DFT results

crystal  symmetry  system  theory  remark  top optical phonon [cm-1]  experiment
Ni3PtAl4  Pmmm  on the lattice of Ru3PtAl4  PET-OMat-S (machine-learned potential)  without LO-TO splitting  299  -
TlGaAl3As5  Imm2  -  GFN1-xTB (tight binding)  without LO-TO splitting  339  -
trigonal HfPtS₄  P-3m1  (0001)-plane biaxial strain: -1%  r²SCAN+D3(BJ)  without LO-TO splitting  348  -
ZnGa2Se4  P-42m  -  LDA  without LO-TO splitting  274  ZnGa2Se4 (alloy, I-42m): highest zone-centre phonon 260.4 cm⁻¹ (room-temperature Raman)
monoclinic Zn₄Al  C2/m  -  r2SCAN  without LO-TO splitting  290  -
orthorhombic CuGe₂P₃  Imm2  -  PET-MAD-S 1.6 (machine-learned potential)  without LO-TO splitting  366  -
V2Cu2C  R-3m  -  PBEsol  without LO-TO splitting  754  -
tetragonal HfAg₅  P4/mmm  -  PBEsol  without LO-TO splitting  174  -
WMoGeSi3  Cm  -  PBEsol  without LO-TO splitting  420  -
tetragonal CaLiSn  I4/mmm  lattice parameters set to CaLiBi values  r2SCAN  without LO-TO splitting  331  -
monoclinic Sc₃Co₆In₂Ga  C2/m  -  PBEsol  without LO-TO splitting  283  -
ZrRuFeSn  F-43m  +0.8% uniaxial strain along [110]  MACE-MPA-0 (machine-learned potential)  without LO-TO splitting  199  -